Computed values

When the (11-20) surface of CdHgSeTe (space group R3m) (8.9 Å film) is calculated with HSE06, the E_vac − E_CBM is 4.20 eV. When the (101̄0) face of Y₃MnAl₃Ge₂ (space group P6̄2m) (11.9 Å film) is calculated with optB88-vdW (remark: not the ground state; doubtful: it includes the strain energy of another functional's geometry), the surface formation energy is 1.43 J/m2. When Mo₂Ir₃Si₄ (space group Imm2) is calculated with LDA (remark: doubtful: it includes the strain energy of another functional's geometry), the enthalpy of formation is -0.39 eV atom⁻¹. We ran PBEsol on the (11-20) surface of Zr4ZnInC2 (space group P-6m2) (6.6 Å film) and found that its calculated band gap is 0.00 eV. We ran r2SCAN on the (010) face of SrAg₂In₅ (space group Immm) (12.2 Å film) and found that its work function Φ is 4.06 eV. When the (110) face of Tl₂Cu₂SnSe₄ (space group Fmm2) (4.0 Å film) is calculated with LDA, the E_vac − E_CBM is 4.44 eV. We ran r2SCAN-L on the (001) surface of Ti2Au (space group I4/mmm) (5.6 Å film) and found that its surface formation energy is 2.81 J/m2. When CaRuCuSi₂ (space group I4̄m2) is calculated with PET-MAD-S 1.6 (machine-learned potential) (remark: without LO-TO splitting), the highest Γ-point phonon frequency is 360 1/cm. We ran r2SCAN+D3(BJ)-ATM on La₈As₃P₃N (space group R3̄m) and found that its D(E) averaged from about 0.4 eV below to about 0.4 eV above E_F is 0.541 states/eV per atom. We ran r2SCAN on a neutral Gd-on-Fe antisite in GdFe2B2 (space group I4/mmm) (25-atom cell, from the pure elements) (remark: doubtful: it includes the strain energy of another functional's geometry) and found that its energy of formation is 4.77 eV. We ran PBEsol on the (001) face of LiCdBO₃ (space group P1̄) (5.5 Å film) and found that its valence band maximum below the vacuum level is 6.01 eV. We ran optB86b-vdW on a sulfur dopant on an oxygen site (S_O) (site 2 of 4) in Ga₂GeO₅ (space group Pnnm) (1 in 20) (remark: doubtful: it includes the strain energy of another functional's geometry) and found that its energy of substitution is 3.16 eV. When TiNi2Si2 (space group P4/nmm) is calculated with PBEsol (remark: without LO-TO splitting), the highest Γ-point phonon frequency is 480 1/cm. When the (101̄0) face of MgCN₂ (space group R3̄m) (7.5 Å film) is calculated with r2SCAN+rVV10, the work function Φ is 4.33 eV. When the (100) face of CaMnOS (space group Cmc2₁) (9.4 Å film) is calculated with HISS (remark: not the ground state), the highest spin moment of any atom is 4.217 μB. We ran HSE06 on the (110) face of post-perovskite CaIrO₃ (12.1 Å film) (remark: doubtful) and found that its calculated band gap is 0.65 eV. Experimentally, bulk CaIrO3 (post-perovskite, Cmcm) has a band gap of 0.34 eV (resistivity). We ran PBEsol on Sr₂RuRhGe₂ (space group P4̄m2) and found that its D(E) averaged from about 0.4 eV below to about 0.4 eV above E_F is 0.542 states/eV per atom. We ran SevenNet-0 (machine-learned potential) on the (010) face of SrMg₅Pd₂ (space group Immm) (4.1 Å film) and found that its surface formation energy is 0.64 J/m2. When the (010) surface of Ba2Cu3O5 (space group Immm) (7.9 Å film) is calculated with PBEsol, the D(E) averaged from about 0.2 eV below to about 0.2 eV above E_F is 0.459 states/eV per atom. When the (112̄0) face of Ba₂Au₂SnAs (space group P6̄m2) (4.6 Å film) is calculated with r2SCAN, the mean nearest-neighbor separation is 2.792 angstrom, the slab thickness between the outermost nuclei is 3.310 angstrom and the shortest interatomic distance is 2.489 angstrom. When the (101) surface of Nb5IrRh4 (space group P4/mmm) (11.2 Å film) is calculated with EV93, the D(E) averaged from about 0.2 eV below to about 0.2 eV above E_F is 0.862 states/eV per atom. We ran HSE06 on the (010) face of Cd₂Hg₂STe₃ (space group Cm) (11.2 Å film) and found that its calculated lowest direct bandgap is 1.404 eV. When the (101̄0) face of HfOsAs (space group P6̄2m) (16.9 Å film) is calculated with MACE-MPA-0 (machine-learned potential) (remark: doubtful), the surface formation energy is 1.87 J/m2. We ran r2SCAN on PdSi3P2 (space group P1) and found that its enthalpy of formation is -0.29 eV atom⁻¹.